DFT results

cubic Sn4Cu4MgLu3 (P-43m)
functional: r2SCAN
electron-phonon resistivity at 300 K: 27.7 μΩ cm

LiZn3 (R32)
functional: PBEsol
electron-phonon resistivity at 300 K: 10.2 μΩ cm

hexagonal NbTiB4 (P6/mmm)
functional: r2SCAN
electron-phonon resistivity at 300 K: 5.9 μΩ cm

hexagonal Mo2TiC3 (P63/mmc)
functional: PBEsol
electron-phonon resistivity at 300 K: 23.0 μΩ cm

cubic PbPtZr6 (Pm-3)
functional: r2SCAN
electron-phonon resistivity at 300 K: 80.6 μΩ cm

cubic OsReTi2 (Fm-3m)
functional: r2SCAN
electron-phonon resistivity at 300 K: 8.3 μΩ cm

orthorhombic Al7Ni6MgTb2Si2 (Cmmm)
functional: r2SCAN
electron-phonon resistivity at 300 K: 13.1 μΩ cm

tetragonal Ga2Ca2NaN2F (I4/mmm)
functional: PBEsol
electron-phonon resistivity at 300 K: 16.6 μΩ cm

rhombohedral Ti3HfB4C2 (R3m)
functional: r2SCAN
electron-phonon resistivity at 300 K: 6.9 μΩ cm

orthorhombic Be2CuNi2Sc (Cmmm)
functional: r2SCAN
electron-phonon resistivity at 300 K: 12.0 μΩ cm

Sc2Cu3Al5 (Cmc21)
functional: r2SCAN
electron-phonon resistivity at 300 K: 29.0 μΩ cm

cubic Sc4ON3 (Pm-3m)
functional: r2SCAN
electron-phonon resistivity at 300 K: 12.1 μΩ cm

tetragonal Bi2Ca (I41/amd)
functional: r2SCAN
electron-phonon resistivity at 300 K: 39.9 μΩ cm
measured: Bi2Ca (Cmcm): resistivity 47.34 μΩ cm (single crystal, 300 K, PPMS)

tetragonal Zn2Ni4CoSi8 (I-4m2)
functional: r2SCAN
electron-phonon resistivity at 300 K: 11.8 μΩ cm

hexagonal BeHfGe (P63/mmc)
functional: r2SCAN
electron-phonon resistivity at 300 K: 14.9 μΩ cm

cubic TaSc3N4 (Pm-3m)
functional: r2SCAN
electron-phonon resistivity at 300 K: 17.5 μΩ cm

orthorhombic V2B3 (Cmcm)
functional: r2SCAN
electron-phonon resistivity at 300 K: 13.0 μΩ cm

hexagonal TaHoB4 (P6/mmm)
functional: r2SCAN
electron-phonon resistivity at 300 K: 8.0 μΩ cm

orthorhombic Cu2Y (Imma)
functional: PBEsol
electron-phonon resistivity at 300 K: 25.9 μΩ cm

cubic HgEr (Pm-3m)
functional: r2SCAN
electron-phonon resistivity at 300 K: 29.1 μΩ cm

TbNi2Al3 (P6/mmm)
functional: r2SCAN
electron-phonon resistivity at 300 K: 15.0 μΩ cm

hexagonal Ti4MgGeN4 (P63/mmc)
functional: r2SCAN
electron-phonon resistivity at 300 K: 211.2 μΩ cm

tetragonal CdAuPd2 (P4/mmm)
functional: r2SCAN
electron-phonon resistivity at 300 K: 2.7 μΩ cm

hexagonal Al2Be3Cu (P63/mmc)
functional: r2SCAN
electron-phonon resistivity at 300 K: 12.6 μΩ cm